Pb5S3Te2 (I4/mmm, no. 139)
functional: r2SCAN meta-GGA
theoretical electronic band gap: 0.36 eV

NaCl-type LaAs, -1.2% biaxial strain in the (001) plane
functional: r2SCAN meta-GGA
mean atomic volume: 29.2 A^3/atom
measured: unstrained LaAs (Fm-3m): volume = 28.72 Å³/atom (diffraction)

V4GaO8 (F-43m, no. 216)
functional: r2SCAN meta-GGA
DOS within ~0.4 eV of E_F: 0.590 states/eV per atom

Ag2PdSn (Pm, no. 6)
functional: r2SCAN meta-GGA
mean atomic volume: 17.8 A^3/atom